GGA-PBE gives CdZn3Se3Te in No. 25 a lattice constant a of 4.212 Å, a lattice constant b of 4.214 Å and a lattice constant c of 11.96 Å.

As measured, NiGe (Pnma) has a = 5.4, b = 3.45, c = 5.85 Å (powder, X-ray diffraction, on the paper's own axes). GGA-PBEsol predicts that orthorhombic nickel germanide has a lattice constant a of 5.316 Å, a lattice constant b of 3.437 Å, a lattice constant c of 5.731 Å, a density of 8.329 g/cm³, a mean distance to the nearest neighbour of 2.322 Å and a shortest distance between two atoms of 2.322 Å.

GGA-PBE predicts that CoNiSi2As2 in No. 160 has a lattice constant a of 4.087 Å, a lattice constant c of 18.55 Å, a density of 6.009 g/cm³, a mean distance to the nearest neighbour of 2.388 Å and a shortest distance between two atoms of 2.341 Å.

GGA-PBEsol gives ordered Sn0.125Si0.875C in No. 160 a lattice constant a of 3.142 Å and a lattice constant c of 61.82 Å.